r²SCAN gives palmierite-type strontium orthovanadate a theoretical minimum direct energy gap of 4.251 eV. Experimentally, it has an optical gap of 3.75 eV (powder, diffuse reflectance edge).

PET-OMat-S (machine-learned potential) gives LiYTe2 in P4/mmm a minimum optical phonon frequency ω_min at the Γ point (imaginary modes negative) of 43.19 cm-1.